First-principles data

TiMgCl$_{6}$ in No. 148 was studied in DFT-LDA, where its computed E$_{g}$ (direct) equals 1.891 eV.

Within MACE-MPA-0 (machine-learned potential), CdCoSc$_{3}$ in No. 194 is found to have an enthalpy of formation of -0.20 eV atom⁻¹.

Mn2CrGeS6 in R3 was studied in r2SCAN+rVV10, where its density of states N(E) averaged over approximately E$_{F}$ ± 0.2 eV equals 0.276 states/eV per atom, its spin polarization around the Fermi energy equals 41.19 % and its maximum site-projected spin moment equals 3.892 μB.

Li$_{2}$HAsS$_{4}$ in No. 1 was studied in r2SCAN+D3(BJ), where its computed E$_{g}$ (direct) equals 2.331 eV.

Within N12, Sn$_{4}$Fe in No. 124 ((001) in-plane biaxial strain of +1.5%) is found to have a computed band gap E$_{g}$ of 0.00 eV.

SnK$_{2}$Br$_{6}$ in No. 87 (at the lattice parameters of K$_{2}$GeBr$_{6}$) was studied in DFT (PBEsol), where its E$_{onset}$ (α = 10 μm⁻¹) equals 2.367 eV, its spectral reflectance at 589 nm equals 17.81 %, its n(589 nm) equals 2.416, its extinction coefficient κ (λ = 589 nm) equals 0.300, its n(193 nm) equals 2.130 and its extinction coefficient κ (λ = 193 nm) equals 1.243.

Rb3Nb2S11 in C2/c (on the lattice of K3Nb2S11) was studied in DFT (PBEsol) (remark: without LO-TO splitting), where its highest Γ-point phonon frequency equals 518 cm-1.

Al$_{2}$CuNi$_{3}$Hf$_{2}$ in No. 156 (P = 9 GPa) was studied in MN12-SX, where its density of states N(E) averaged over approximately E$_{F}$ ± 0.2 eV equals 0.233 states/eV per atom.

ZnAu$_{5}$Ag$_{4}$ in No. 10 (under uniaxial strain of -0.5% in the [100] direction) was studied in r2SCAN meta-GGA, where its mean atomic volume equals 17.1 A^3/atom.

Within HSE06 hybrid DFT, Ga$_{2}$SrP$_{2}$ in No. 194 (at the lattice parameters of SrAl$_{2}$P$_{2}$) is found to have a computed E$_{g}$ (direct) of 1.172 eV and a median photon energy hν for optical transitions of 4.267 eV.

RhNaS$_{2}$ in No. 164 was studied in HSE06 hybrid DFT (remark: without LO-TO splitting), where its highest Γ-point phonon frequency equals 337 cm-1.

Within PBEsol+D3(BJ)-ATM, GaAl$_{3}$Pd$_{2}$Sc$_{3}$ in No. 174 is found to have a density of states N(E) averaged over approximately E$_{F}$ ± 0.2 eV of 0.570 states/eV per atom.

ordered Cd$_{0.4}$Zn$_{0.6}$Se$_{0.6}$Te$_{0.4}$ in No. 8 (at the lattice parameters of Mg$_{2}$Zn$_{3}$Se$_{3}$Te$_{2}$) was studied in DFT (PBEsol), where its hole effective mass (harmonic mean over directions) equals 0.181 m_e.

Within rVV10, C$_{6}$H$_{7}$IO$_{3}$ in No. 1 is found to have a computed E$_{g}$ (direct) of 3.702 eV.

Within HSE06 hybrid DFT, ordered Sn$_{0.25}$Ge$_{0.125}$Si$_{0.625}$ in No. 44 is found to have a computed E$_{g}$ (direct) of 0.470 eV.

Within HSE06+D3, C$_{9}$H$_{6}$AuClN$_{3}$PS$_{3}$ in No. 2 (P = 2 GPa) is found to have a mean atomic volume of 12.7 A^3/atom. Experimentally, C9H6AuClN3PS3 (P-1) at ambient pressure has a volume of 14.03 Å³/atom (100 K, diffraction).

CaB$_{2}$S$_{4}$ in No. 66 was studied in HSE06 hybrid DFT (remark: doubtful), where its hole effective mass (harmonic mean over directions) equals 0.614 m_e.

Within r2SCAN meta-GGA, SnAu$_{2}$K$_{2}$Te$_{4}$ in No. 21 (remark: doubtful: the gap is so narrow that the bands may be inverted) is found to have a hole effective mass (harmonic mean over directions) of 0.638 m_e.

C$_{6}$H$_{8}$N$_{2}$ in No. 14 (P = 1.5 GPa) was studied in rVV10, where its minimum optical phonon frequency ω$_{min}$ at the Γ point (imaginary modes negative) equals 78.93 cm-1.

AlGaZn$_{4}$O$_{7}$ in No. 194 was studied in MACE-MPA-0 (machine-learned potential), where its mean atomic volume equals 11.4 A^3/atom.

Ga$_{4}$RhRu$_{5}$Mn$_{2}$ in No. 8 was studied in HSE06 hybrid DFT (remark: not the ground state), where its net magnetic moment μ equals 0.50 Bohr magnetons per atom.

Within r2SCAN meta-GGA, Ti2ZnO in Cmcm is found to have an enthalpy of formation of -1.47 eV atom⁻¹.

Within r2SCAN meta-GGA, InCo$_{6}$O$_{8}$ in No. 225 is found to have a density of states N(E) averaged over approximately E$_{F}$ ± 0.4 eV of 0.466 states/eV per atom, a spin polarization around the Fermi energy of -86.64 % and a maximum site-projected spin moment of 1.215 μB.

TiHf$_{2}$SiO$_{8}$ in No. 35 ((001) in-plane biaxial strain of -1%) was studied in DFT-LDA, where its computed band gap E$_{g}$ equals 2.05 eV.

Cu6ZnO8 in Fm-3m was studied in SevenNet-l3i5 (machine-learned potential), where its enthalpy of formation equals -0.66 eV atom⁻¹.

Ta$_{2}$Ge$_{3}$ in No. 12 was studied in r2SCAN meta-GGA, where its density ρ equals 11.68 g/cm^3, its mean NN distance equals 2.659 angstrom, its unit-cell edge length a equals 9.276 angstrom, its unit cell dimension b equals 3.625 angstrom, its lattice constant c equals 6.538 angstrom and its ∠(a, c) of the conventional cell equals 131.4 °.

SnSSe in No. 26 was studied in MS0 (remark: doubtful: it includes the strain energy of another functional's geometry), where its energy difference ΔE with respect to the Pmn21 ordered configuration equals 2.172 meV per atom.

Within r2SCAN+rVV10, CO$_{2}$ in No. 136 (P = 2 GPa) (remark: without LO-TO splitting) is found to have a highest Γ-point phonon frequency of 2369 cm-1. When CO2 (alpha-CO2 (cubic), Pa-3) is measured, the highest zone-centre phonon is 2344 cm⁻¹ (film, 65 K, infrared transmission spectroscopy).

GaAgZn$_{2}$Se$_{4}$ in No. 38 was studied in MACE-MPA-0 (machine-learned potential), where its mean atomic volume equals 25.4 A^3/atom.

CdLi$_{2}$SiS$_{2}$Se$_{2}$ in No. 42 was studied in r2SCAN0, where its computed E$_{g}$ (direct) equals 4.188 eV.

Within SevenNet-0 (machine-learned potential), Mn$_{2}$FeSi$_{2}$ in No. 71 (at the lattice parameters of FeTi$_{2}$Si$_{2}$) is found to have a Voigt–Reuss–Hill shear modulus of 52.08 GPa, a Young's modulus (Voigt–Reuss–Hill average) of 125.8 GPa, a polycrystalline Poisson's ratio ν (Hill average) of 0.208, a longitudinal acoustic velocity (polycrystalline average) of 5.190 km/s, an aggregate shear-wave velocity V$_{S}$ of 3.151 km/s and an elastic-constant Debye temperature T$_{D}$ of 429.6 K.

NiFe$_{2}$B$_{2}$ in No. 127 was studied in DFT-LDA (remark: doubtful), where its Voigt–Reuss–Hill shear modulus equals 138.7 GPa, its Young's modulus (Voigt–Reuss–Hill average) equals 363.5 GPa, its single-crystal elastic constant C11 equals 459.7 GPa, its single-crystal elastic constant C12 equals 214.2 GPa, its single-crystal elastic constant C13 equals 282.9 GPa and its single-crystal elastic constant C33 equals 404.0 GPa.